Q: What does PBE give for ordered CdS0.5Se0.5 (P-4m2, No. 115)?
A: The length of lattice vector a is 4.277 angstrom and the c-axis length is 6.050 angstrom.

Task: estimate the PBEsol result for CrF2 (P21/c).
Answer: length of lattice vector a 3.559 angstrom, cell parameter along the b axis 4.641 angstrom, c-axis length 5.467 angstrom, mass per unit volume 3.853 g/cm^3, mean nearest-neighbour distance 1.963 angstrom and interaxial angle β in the conventional cell 120.8 °
In the lab, it shows a = 3.513, b = 4.713, c = 5.565 Å (293 K, powder XRD, on the paper's own axes) and a density of 3.79 g/cm³ (298 K).

Q: What does PBE give for Fe substituting for Mn in CaMnAsBi (I-4m2) (under +3% of biaxial strain in the (001) plane (on the ordered crystal's own axes), 1 in 10)?
A: The length of lattice vector a is 4.465 angstrom, the c-axis length is 20.20 angstrom, the average distance from the dopant site to its 4 nearest neighbors is 2.522 angstrom and the volume change per atom is -0.435 %.

Q: What does PBE give for cobalt (Fm-3m, No. 225) (remark: doubtful)?
A: The length of lattice vector a is 3.449 angstrom, the mass per unit volume is 9.541 g/cm^3, the mean nearest-neighbour distance is 2.439 angstrom and the minimum interatomic distance is 2.439 angstrom.
Measurements on it find a = 3.544 Å (γ (β), face-centered cubic) and a density of 8.7 g/cm³ (β, 293 K).

Q: What does LDA give for cubic barium titanate?
A: The length of lattice vector a is 3.945 angstrom, the mass per unit volume is 6.305 g/cm^3, the mean nearest-neighbour distance is 2.136 angstrom and the average distance d_avg from Ba to the 12 nearest atoms is 2.790 angstrom.
Measurements on it find a = 4 Å (cubic perovskite, approximate) and a density of 6 g/cm³ (cubic perovskite).

Q: What does PBEsol give for LiGaTe2 (P-4m2)?
A: The length of lattice vector a is 4.240 angstrom and the c-axis length is 6.470 angstrom.

Q: What does rev-vdW-DF2 give for indium(I) bromide (Cmcm, No. 63)?
A: The length of lattice vector a is 4.509 angstrom, the cell parameter along the b axis is 12.34 angstrom and the c-axis length is 4.628 angstrom.
When it is measured, a = 4.46, b = 12.39, c = 4.73 Å (diffraction, on the paper's own axes).

Task: estimate the PBE result for CsCl-type cesium iodide.
Answer: length of lattice vector a 4.670 angstrom
As measured, it has a = 4.571 Å (CsCl type).

Task: estimate the PBE result for FeCoSi4 (R-3m, No. 166).
Answer: length of lattice vector a 3.799 angstrom, c-axis length 18.60 angstrom, mass per unit volume 4.865 g/cm^3, mean nearest-neighbour distance 2.326 angstrom and minimum interatomic distance 2.325 angstrom

Q: What does PBEsol give for HfTi2GeO8 (Pmmm, No. 47)?
A: The length of lattice vector a is 2.999 angstrom, the cell parameter along the b axis is 6.540 angstrom and the c-axis length is 6.546 angstrom.

Q: What does r2SCAN give for Y2BiO2 (I4/mmm, No. 139)?
A: The length of lattice vector a is 3.869 angstrom and the c-axis length is 13.49 angstrom.
Experimentally, it has a = 3.873 Å (powder).

Task: estimate the PBEsol result for Li4AuCuSb2 (R3m, No. 160).
Answer: length of lattice vector a 4.513 angstrom, c-axis length 22.08 angstrom, mass per unit volume 6.802 g/cm^3, mean nearest-neighbour distance 2.715 angstrom and minimum interatomic distance 2.663 angstrom

Task: estimate the r2SCAN result for V substituting for Nb (site 2 of 2) in TiTaNb2C4 (P4mm) (1 in 8).
Answer: length of lattice vector a 3.131 angstrom, c-axis length 8.841 angstrom, average distance from the dopant site to its 6 nearest neighbors 2.179 angstrom and volume change per atom -1.177 %

Task: estimate the PBE result for a 2D slab of lead selenide.
Answer: length of lattice vector a 4.071 angstrom, mean nearest-neighbour distance 2.816 angstrom, thickness between the outermost atoms 1.550 angstrom and average distance d_avg from Se to the 3 nearest atoms 2.816 angstrom

Q: What does PBE give for the Zn_Al defect in GaAlO3 (R-3, No. 148) (25% Zn)?
A: The length of lattice vector a is 4.976 angstrom, the c-axis length is 13.49 angstrom, the average distance from the dopant site to its 6 nearest neighbors is 2.070 angstrom and the volume change per atom is 2.634 %.

Q: What does PBEsol give for Fe3Sn (P6_3/mmc, No. 194)?
A: The length of lattice vector a is 5.352 angstrom and the c-axis length is 4.253 angstrom.
Experimentally, Fe3Sn (P63/mmc) has a = 5.458, c = 4.361 Å (Ni3Sn type (D0_19), X-ray diffraction).

Q: What does PBEsol give for HfTi2VO8 (P2)?
A: The length of lattice vector a is 4.611 angstrom, the cell parameter along the b axis is 5.511 angstrom and the c-axis length is 4.957 angstrom.

Q: What does PBE give for the P_Te defect in TeS3 (Im-3m, No. 229) (1 in 8)?
A: The length of lattice vector a is 5.479 angstrom, the average distance from the dopant site to its 6 nearest neighbors is 2.501 angstrom and the volume change per atom is -1.629 %.

Q: What does PBE give for WTiO4 (I-4m2, No. 119)?
A: The length of lattice vector a is 3.937 angstrom, the c-axis length is 8.714 angstrom, the mass per unit volume is 7.271 g/cm^3, the mean nearest-neighbour distance is 1.971 angstrom and the minimum interatomic distance is 1.970 angstrom.

Q: What does PBE give for the Sn_In defect in InAlGaBP4 (Pm, No. 6) (1 in 4)?
A: The length of lattice vector a is 6.600 angstrom, the cell parameter along the b axis is 3.790 angstrom, the c-axis length is 6.630 angstrom, the average distance from the dopant site to its 4 nearest neighbors is 2.494 angstrom and the volume change per atom is -0.207 %.

Q: What does PBE give for Al5PAs4 (R3m)?
A: The length of lattice vector a is 4.023 angstrom and the c-axis length is 49.23 angstrom.

Q: What does PBE give for Si12ON15 (P1, No. 1)?
A: The length of lattice vector a is 5.716 angstrom, the cell parameter along the b axis is 7.819 angstrom and the c-axis length is 7.826 angstrom.

Q: What does PBE+D3(BJ) give for the Mo_W defect in rhombohedral tungsten disulfide (1 in 16)?
A: The length of lattice vector a is 3.157 angstrom, the c-axis length is 18.11 angstrom, the average distance from the dopant site to its 6 nearest neighbors is 2.406 angstrom and the volume change per atom is -0.071 %.

Task: estimate the r2SCAN result for TaW2Si6 (C2/m, No. 12).
Answer: length of lattice vector a 8.541 angstrom, cell parameter along the b axis 3.228 angstrom and c-axis length 9.697 angstrom